Calculated properties

Q: What does r²SCAN give for Hf_Ti (next to 3 Al, 12 Mn and 1 Ti) in Ti3Mn8Al (P3m1) (1 in 9)?
A: The electronic density of states near the Fermi level (within about 0.4 eV) is 1.056 states/eV per atom.

Task: estimate the r²SCAN result for neutral V_Al (12-fold site) in CoAl3 (Cmcm) (24-atom cell) (remark: doubtful: the cells may be in different spin or electronic states, so their differences needn't come from the stated change).
Answer: electronic density of states near the Fermi level (within about 0.4 eV) 0.328 states/eV per atom

Task: estimate the EV93 result for Au_Mg (13-fold site) in Mg6CoSn2 (P-62m) (1 in 18).
Answer: electronic density of states near the Fermi level (within about 0.4 eV) 0.454 states/eV per atom

Q: What does r²SCAN give for neutral V_Ni (site 2 of 5) in WNi14Ga (P4/mmm) (32-atom cell)?
A: The electronic density of states near the Fermi level (within about 0.4 eV) is 0.911 states/eV per atom, the spin polarization ratio near the Fermi energy is -59.10 %, the net μ_spin per cell is 11.98 μ_B and the largest on-site spin moment is 0.973 μ_B.

Task: estimate the BEEF-vdW result for a neutral Ag interstitial in Ag4GaSn (C2/m) (24-atom cell).
Answer: electronic density of states near the Fermi level (within about 0.4 eV) 0.282 states/eV per atom

Task: estimate the optPBE-vdW result for LuNi2Al5 (Immm).
Answer: electronic density of states near the Fermi level (within about 0.4 eV) 0.330 states/eV per atom

Q: What does HISS give for neutral La_i in BaCa2LaCu (P4/mmm) (30-atom cell)?
A: The electronic density of states near the Fermi level (within about 0.4 eV) is 0.936 states/eV per atom.

Q: What does TM give for neutral V_Al (next to 4 N) in Ga4Al4N5As3 (Cm) (32-atom cell) (remark: doubtful: a label or description may not fit the structure that was computed)?
A: The electronic density of states near the Fermi level (within about 0.4 eV) is 0.115 states/eV per atom.

Task: estimate the LDA result for Ti5Ta3C4 (R3m) (remark: doubtful: the average over energy may be far from the value at the Fermi level itself, and can even change the other way).
Answer: electronic density of states near the Fermi level (within about 0.4 eV) 0.669 states/eV per atom

Task: estimate the r2SCAN+rVV10 result for Al_W in orthorhombic WP2 (25% Al).
Answer: electronic density of states near the Fermi level (within about 0.4 eV) 0.271 states/eV per atom

Task: estimate the OFR2 result for FeB (Cmcm).
Answer: electronic density of states near the Fermi level (within about 0.4 eV) 0.701 states/eV per atom, spin polarization ratio near the Fermi energy -46.18 % and largest on-site spin moment 1.346 μ_B
When FeB (Pnma) is measured, the ordered moment is 1.1 μB (for Fe, 4 K, magnetisation).

Task: estimate the PBEsol result for CoPdP (P4/nmm).
Answer: electronic density of states near the Fermi level (within about 0.4 eV) 0.289 states/eV per atom

Task: estimate the HSE12s result for Pd_Cr in L12 CrPt3 (Pm-3m) (1 in 8).
Answer: electronic density of states near the Fermi level (within about 0.4 eV) 0.681 states/eV per atom, spin polarization ratio near the Fermi energy 13.87 %, net μ_spin per cell 32.21 μ_B and largest on-site spin moment 3.677 μ_B

Q: What does PBEsol give for cubic Laves phase LaAl2 (Fd-3m)?
A: The electronic density of states near the Fermi level (within about 0.4 eV) is 0.632 states/eV per atom.

Task: estimate the TM result for Ge substituting for In in Y6RuIn2 (P31m) (1 in 6).
Answer: electronic density of states near the Fermi level (within about 0.4 eV) 1.058 states/eV per atom

Task: estimate the r²SCAN result for Mn_Fe in RbFe2Te3 (C222_1) (1 in 8) (remark: doubtful: the cells may differ in a second way, such as a distortion that only some of them made, so their differences needn't come from the stated change).
Answer: electronic density of states near the Fermi level (within about 0.4 eV) 0.386 states/eV per atom

Task: estimate the r2SCAN+SOC result for Zn_In (4-fold site) in CaIn5O8 (F-43m) (1 in 20) (remark: doubtful: the k-mesh, or the interpolation on it, may be too coarse).
Answer: electronic density of states near the Fermi level (within about 0.4 eV) 0.080 states/eV per atom

Q: What does TM give for Co substituting for Ta in TaCr2 (Fd-3m) (1 in 8)?
A: The electronic density of states near the Fermi level (within about 0.4 eV) is 0.954 states/eV per atom, the spin polarization ratio near the Fermi energy is -6.82 %, the net μ_spin per cell is 2.301 μ_B and the largest on-site spin moment is 1.587 μ_B.

Task: estimate the PBEsol result for neutral Cu_Ca in Ca2CuN2 (I4/mmm) (25-atom cell).
Answer: electronic density of states near the Fermi level (within about 0.4 eV) 0.508 states/eV per atom

Task: estimate the r²SCAN result for a neutral Ni vacancy (6-fold site) in AgNi5Te8 (I-4m2) (28-atom cell).
Answer: electronic density of states near the Fermi level (within about 0.4 eV) 0.631 states/eV per atom

Q: What does LDA (VWN) give for Ca2Pd3Si (R-3m)?
A: The electronic density of states near the Fermi level (within about 0.4 eV) is 0.379 states/eV per atom.

Task: estimate the r²SCAN result for neutral Ni_Zn (next to 1 Ni, 2 Y and 9 Zn) in YNiZn11 (P-1) (26-atom cell).
Answer: electronic density of states near the Fermi level (within about 0.4 eV) 0.386 states/eV per atom

Task: estimate the r²SCAN result for Sc2Cu3Al (P6_3/mmc).
Answer: electronic density of states near the Fermi level (within about 0.4 eV) 0.647 states/eV per atom

Q: What does mBEEF give for neutral S_Se in Pt2S2SeTe (P2/m) (24-atom cell)?
A: The electronic density of states near the Fermi level (within about 0.4 eV) is 0.170 states/eV per atom.